First-principles data

PBEsol run on YCuSe2 (No. 14) finished: cell volume per atom = 20.3 Å3/atom
PBE run on ZB GaAs finished: cell volume per atom = 23.8 Å3/atom [experimental value: volume = 22.59 Å³/atom (diffraction)]
PET-OMAD-S+D3(BJ) (machine-learned potential) run on InGa3Se3S (No. 156), ε_biax = +2% in the (0001) plane finished: cell volume per atom = 23.8 Å3/atom
PET-MAD-S 1.6 (machine-learned potential) run on HfZrTiN3 (Imm2), +0.75% biaxial strain in the (001) plane finished: cell volume per atom = 11.3 Å3/atom
PBE run on ZrTi3Si8 (No. 21), ε_biax = +1.5% in the (001) plane finished: cell volume per atom = 15.2 Å3/atom
PBE run on T′-La2PdO4, pressure: 2 GPa finished: cell volume per atom = 14.9 Å3/atom [experimental value: La2PdO4 (I4/mmm) at ambient pressure: volume = 14.82 Å³/atom (diffraction)]
Stillinger-Weber (force field) run on HgZn3S2Te2 (P3m1), -1% biaxial strain in the (0001) plane finished: cell volume per atom = 25.1 Å3/atom
r2SCAN run on B2 YZn (Pm-3m) finished: cell volume per atom = 22.6 Å3/atom [experimental value: volume = 22.90 Å³/atom (diffraction)]